Computed values

Calculations on LaFe<sub>9</sub>Ge<sub>4</sub> (I4/mcm, No. 140) with PBE yield a lattice parameter a of 8.117 Å and a c lattice constant of 11.86 Å.
When MnZn (Pm-3m) is measured, a = 3.07 Å (diffraction). Calculations on B2 MnZn (Pm-3m) with PBE yield a lattice parameter a of 3.026 Å, a crystal density of 7.212 g/cm3 and an average nearest-neighbor distance ⟨d<sub>NN</sub>⟩ of 2.620 Å.
Calculations on NbSi<sub>2</sub>C<sub>3</sub> (P3m1, No. 156) with r²SCAN yield a lattice parameter a of 3.166 Å, a c lattice constant of 16.11 Å, a crystal density of 4.396 g/cm3, an average nearest-neighbor distance ⟨d<sub>NN</sub>⟩ of 1.931 Å, a shortest C–neighbor distance in the first coordination shell of 1.886 Å and a distance from carbon to the furthest atom in its first coordination sphere of 2.165 Å.
With PBEsol, we obtain for Li<sub>4</sub>Fe<sub>3</sub>NiO<sub>8</sub> (R-3m, No. 166) ((0001) in-plane biaxial strain of -2.4%) a lattice parameter a of 5.503 Å, a c lattice constant of 14.32 Å, a crystal density of 5.069 g/cm3, an average nearest-neighbor distance ⟨d<sub>NN</sub>⟩ of 1.947 Å, a shortest Ni–neighbor distance in the first coordination shell of 1.963 Å and a distance from nickel to the furthest atom in its first coordination sphere of 1.963 Å.
Calculations on CoNi4Si10 (R-3m) (+1.5% uniaxial strain along [0001]) with PBE yield a lattice parameter a of 3.818 Å, a c lattice constant of 47.61 Å, a crystal density of 4.762 g/cm3, an average nearest-neighbor distance ⟨d<sub>NN</sub>⟩ of 2.334 Å, a shortest Ni–neighbor distance in the first coordination shell of 2.338 Å and a distance from nickel to the furthest atom in its first coordination sphere of 2.416 Å.
Calculations on NaLi<sub>4</sub>VO<sub>4</sub> (Pmmn, No. 59) with PBE+U yield a lattice parameter a of 6.580 Å, a unit-cell edge length b of 7.239 Å and a c lattice constant of 4.793 Å.
In experiments on AlH3 (R-3c), a = 4.449, c = 11.804 Å (α). Calculations on α-aluminum hydride with PBE (remark: doubtful) yield a lattice parameter a of 4.475 Å.
Calculations on FeCoAs<sub>2</sub> (Pmn2<sub>1</sub>, No. 31) with PBEsol yield a lattice parameter a of 3.399 Å, a unit-cell edge length b of 5.196 Å, a c lattice constant of 5.804 Å, a crystal density of 8.573 g/cm3, an average nearest-neighbor distance ⟨d<sub>NN</sub>⟩ of 2.287 Å and a shortest Fe–neighbor distance in the first coordination shell of 2.291 Å.
When TiRu (Pm-3m) is measured, a = 3.06 Å (CsCl type). Calculations on B2 TiRu (Pm-3m) with PBE yield a lattice parameter a of 3.080 Å, a crystal density of 8.467 g/cm3, an average nearest-neighbor distance ⟨d<sub>NN</sub>⟩ of 2.667 Å, a shortest Ru–neighbor distance in the first coordination shell of 2.667 Å and a distance from ruthenium to the furthest atom in its first coordination sphere of 2.667 Å.
Calculations on Co<sub>3</sub>Pd<sub>3</sub>Ni<sub>2</sub> (Pmm2, No. 25) with PBEsol yield a lattice parameter a of 2.608 Å, a unit-cell edge length b of 3.560 Å, a c lattice constant of 10.43 Å, a crystal density of 10.52 g/cm3 and an average nearest-neighbor distance ⟨d<sub>NN</sub>⟩ of 2.518 Å.
With PBEsol, we obtain for InGa<sub>2</sub>N<sub>3</sub> (Cm, No. 8) ((001) in-plane biaxial strain of -3%) a lattice parameter a of 11.82 Å, a unit-cell edge length b of 3.191 Å, a c lattice constant of 8.050 Å, a crystal density of 6.711 g/cm3, an average nearest-neighbor distance ⟨d<sub>NN</sub>⟩ of 1.950 Å and a shortest In–neighbor distance in the first coordination shell of 2.064 Å.
With PBE, we obtain for CaOsS3 (I4/mcm) a lattice parameter a of 5.892 Å, a c lattice constant of 11.05 Å, a crystal density of 5.654 g/cm3, an average nearest-neighbor distance ⟨d<sub>NN</sub>⟩ of 2.497 Å and a shortest distance between osmium and a neighbouring atom of 2.295 Å.